Calculated properties

compound & space group & system & expt. & method & remark & result \\
\hline
LaRbS2 & R-3m & biaxial ε∥ = +1%, (0001) plane & unstrained LaRbS2 (R-3m): volume 30.54 Å³/atom (293 K, diffraction) & WC & - & atomic volume 30 Å³ per atom \\
MnSnO3 & R3c & -4.5% biaxial strain in the (0001) plane & unstrained MnSnO3 (R-3): volume 12.02 Å³/atom (diffraction) & PBEsol & - & atomic volume 11 Å³ per atom \\
CaMgPt3O8 & R3m & - & - & MACE-MPA-0 (machine-learned potential) & - & C$_{44}$ 22.20 GPa; Poisson's ratio (Hill) 0.352; polycrystalline longitudinal elastic wave velocity v$_l$ 4.691 km s⁻¹; polycrystalline shear wave velocity 2.241 km s⁻¹; θ$_D$ from elastic constants 320.7 K \\
GeSn2N4 & P21/m & +5.4% shear strain between [100] and [010] & - & PBEsol & - & elastic strain energy 4.399 meV per atom; shearing stress 1.718 GPa \\
Sr2RuSnO6 & C2/m & +1% uniaxial strain along [001] & - & PBE & - & electronic density of states near the Fermi level (within about 0.2 eV) 0.503 states/eV per atom; spin polarisation of the electronic states near the Fermi level -99.84 %; largest atomic spin magnetic moment 1.397 Bohr magnetons; elastic strain energy 0.756 meV per atom; axial stress under uniaxial loading (tensile positive) 1.952 GPa \\
cubic perovskite potassium nickel trifluoride & - & [110] axis strained uniaxially by -1.2% & - & PET-OMat-S (machine-learned potential) & - & atomic volume 13 Å³ per atom \\
intermetallic CoNi$_7$Al$_8$ & Pmmm & - & - & PBEsol & - & total magnetic moment per atom 0.0 μ_B/atom \\
caesium hexafluorosilicate & Fm$\bar{3}$m & - & - & LDA & - & calculated energy band gap 7.5 eV \\
Si2GeN4 & P21/m & +2.4% shear strain between [100] and [010] & - & PBE & - & mean nearest-neighbour (NN) spacing 1.758 Å; min. N–1NN distance 1.741 Å; longest N bond length in the first coordination shell 1.866 Å \\
In3AlAs4 & R3m & +0.75% biaxial strain in the (0001) plane & - & PBE & - & lattice parameter along the a axis 4.326 Å; c-axis lattice parameter 41.94 Å; mass density 4.917 g/cm^3; mean nearest-neighbour (NN) spacing 2.608 Å; min. As–1NN distance 2.478 Å; longest As bond length in the first coordination shell 2.690 Å \\
YLaAl2O6 & P-3m1 & - & - & PBEsol & - & calculated smallest valence-to-conduction band gap at the same k-point 3.689 eV \\
K2Te & Fm-3m & - & volume 45.15 Å³/atom (diffraction) & PET-OMAD-S+D3(BJ) (machine-learned potential) & - & atomic volume 41 Å³ per atom \\
Sn$_5$GeSi$_4$ & R3m & -2% (11$\bar{2}$0) biaxial strain & - & PBE & - & calculated energy band gap 0.0 eV \\
GeSiN$_2$O & Cm & - & - & LDA & - & atomic volume 13 Å³ per atom \\
cadmium tin sulfide CdSnS$_2$ & I4/mcm & - & - & PET-MAD-S 1.6 (machine-learned potential) & - & atomic volume 32 Å³ per atom \\
spinel cobalt rhodite & - & - & - & LDA & - & total magnetic moment per atom 0.4 μ_B/atom \\
yttrium scandium indium nitride YSc$_2$In$_2$N$_5$ & Cm & +2% biaxial (001) strain at constant perpendicular cell length & - & PBEsol & - & reciprocal of the direction-averaged inverse hole effective mass 0.722 m_e; elastic strain energy 12.74 meV per atom; ⟨σ$_∥$⟩ (tension positive) 8.067 GPa \\
LaPbAlNbO$_6$ & F$\bar{4}$3m & -4.5% (001) biaxial strain & - & r2SCAN+rVV10 & - & electronic density of states near the Fermi level (within about 0.2 eV) 0.432 states/eV per atom \\
intermetallic PdFe$_2$ & P$\bar{3}$m1 & - & - & PBE & - & atomic volume 13 Å³ per atom \\
Cd$_2$SSe & P$\bar{4}$m2 & -3% (001) biaxial strain & - & Stillinger-Weber (force field) & - & lowest optical-branch frequency at the BZ center (negative for an imaginary mode) 119.8 cm^-1 \\
SnGe$_2$Si$_3$N$_8$ & C2 & -1.6% (001) biaxial strain & - & r2SCAN & - & atomic volume 11 Å³ per atom \\
manganese(II) selenide & Fm$\bar{3}$m & - & - & SevenNet-l3i5 (machine-learned potential) & not the ground state; without LO-TO splitting & highest phonon wavenumber at q = 0 (without LO–TO splitting) 160 cm^-1 \\
NaAuTe & Cmcm & on the lattice of CuAuTe & - & r2SCAN & - & electronic density of states near the Fermi level (within about 0.2 eV) 0.211 states/eV per atom \\
3R-tungsten disulphide & R3m & at a pressure of 1.5 GPa & WS2 (3R, R3m) at ambient pressure: optical gap 2.07 eV & LDA & - & calculated energy band gap 0.7 eV \\